{"formula": "O3 Sn2", "sg": "C2/m", "case": "(001) biaxial strain, ε = +1%", "xc": "r2SCAN+D3(BJ)", "remark": "without LO-TO splitting", "top optical phonon [cm-1]": 685}
{"formula": "Fe2 Mn1 Ru1", "sg": "I4/mmm", "xc": "PBEsol", "remark": "without LO-TO splitting", "top optical phonon [cm-1]": 240}
{"formula": "In1 N4 Sc1 Y2", "sg": "P4/mmm", "case": "(001) biaxial strain, ε = -1.5%", "xc": "HSE06", "calculated band gap [eV]": 0.88}
{"formula": "TiVTa6", "sg": "P4/mmm", "xc": "PBEsol", "remark": "without LO-TO splitting", "top optical phonon [cm-1]": 236}
{"formula": "ZnHgTe2", "sg": "P3m1", "xc": "Stillinger-Weber (force field)", "volume [Å³/atom]": 30.9}
{"formula": "Mg1 S2", "sg": "R-3m", "xc": "PET-MAD-S 1.6 (machine-learned potential)", "volume [Å³/atom]": 20.5}
{"formula": "Al1 In1 N2", "sg": "P3m1", "case": "at p = 6 GPa", "xc": "PET-OMAD-S (machine-learned potential)", "mean lattice thermal conductivity at 300 K [W/(m K)]": 87.88, "lattice thermal conductivity across the c axis at 300 K [W/(m K)]": 100.6, "lattice thermal conductivity along the c axis at 300 K [W/(m K)]": 62.47, "mean lattice thermal conductivity at 300 K with a single isotope of each element [W/(m K)]": 88.84}
{"formula": "Al1 Ba1 Sc1", "sg": "I4/mmm", "xc": "PBEsol", "energy of formation [eV/atom]": -0.13}
{"formula": "In2AlSb3", "sg": "Imm2", "xc": "HSE06", "calculated smallest direct gap [eV]": 0.908}
{"formula": "Co2 Ga3 Mn1", "sg": "P4/mmm", "case": "(110) biaxial strain, ε = -3.6%", "xc": "HLE17", "net moment [μB/atom]": 0.66}
{"formula": "C1 Mg1 N2", "sg": "P6_3/mmc", "case": "[1-100]–[11-20] shear strain: +2.25%", "xc": "r2SCAN", "energy relative to the unstrained cell [meV/atom]": 0.955, "shear stress [GPa]": 1.250}
{"formula": "Ga1 H1 Rb1 Sb1", "sg": "P3m1", "xc": "r2SCAN", "remark": "doubtful: two programs disagree under PBEsol", "static permittivity": 10.8}
{"formula": "Pb3 Si5", "sg": "I-42m", "case": "keeping the Sn3Si5 lattice", "xc": "HSE06", "remark": "without LO-TO splitting", "top optical phonon [cm-1]": 488}
{"formula": "O8 Pb1 S2 Sr1", "sg": "P-3m1", "xc": "r2SCAN", "lowest optical phonon at the zone centre (negative if imaginary) [cm⁻¹]": -71.18}
{"formula": "monoclinic In2Ge2O7", "xc": "HSE06", "volume [Å³/atom]": 13.0, "measured": "volume 12.73 Å³/atom (300 K, diffraction)"}
{"formula": "GaBAs2", "sg": "R3m", "xc": "MACE-MPA-0 (machine-learned potential)", "remark": "without LO-TO splitting", "top optical phonon [cm-1]": 383}
{"formula": "Al2 As2 Ga1 In1 Sb2", "sg": "Pm", "xc": "LDA", "remark": "doubtful: it includes the strain energy of another functional's geometry", "energy of formation [eV/atom]": -0.21}
{"formula": "NaLi3Sr2O4", "sg": "Cm", "xc": "PBEsol", "mean electron mass [m_e]": 0.44}
{"formula": "Al1 Ni1 P1", "sg": "I4/mmm", "xc": "PBEsol", "resistivity times mean free path, ρλ (in the basal plane) [10⁻¹⁶ Ω m²]": 10.49, "resistivity times mean free path, ρλ (along c) [10⁻¹⁶ Ω m²]": 13.72, "Poisson's ratio (Hill average)": 0.409}
{"formula": "Br2 I2 O1 Te1", "sg": "C2/m", "xc": "rVV10", "lowest optical phonon at the zone centre (negative if imaginary) [cm⁻¹]": -290.8}
{"formula": "Al1 In3 O6", "sg": "R3", "xc": "PBEsol", "calculated smallest direct gap [eV]": 1.850}
{"formula": "L12 CrNi3", "sg": "Pm-3m", "xc": "SevenNet-l3i5 (machine-learned potential)", "volume [Å³/atom]": 11.1}
{"formula": "AlGaTe3", "sg": "P21/m", "xc": "rVV10", "hole mass (harmonic mean over directions) [m_e]": 0.398}
{"formula": "Cd1 Mg1 Te4 Zn2", "sg": "R3m", "xc": "PBEsol", "remark": "doubtful", "mean electronic relative permittivity": 8.078, "mean lattice thermal conductivity at 300 K [W/(m K)]": 4.752, "lattice thermal conductivity across the c axis at 300 K [W/(m K)]": 5.464, "lattice thermal conductivity along the c axis at 300 K [W/(m K)]": 3.327, "mean lattice thermal conductivity at 300 K with a single isotope of each element [W/(m K)]": 4.867, "long-wavelength refractive index (mean over directions)": 2.842}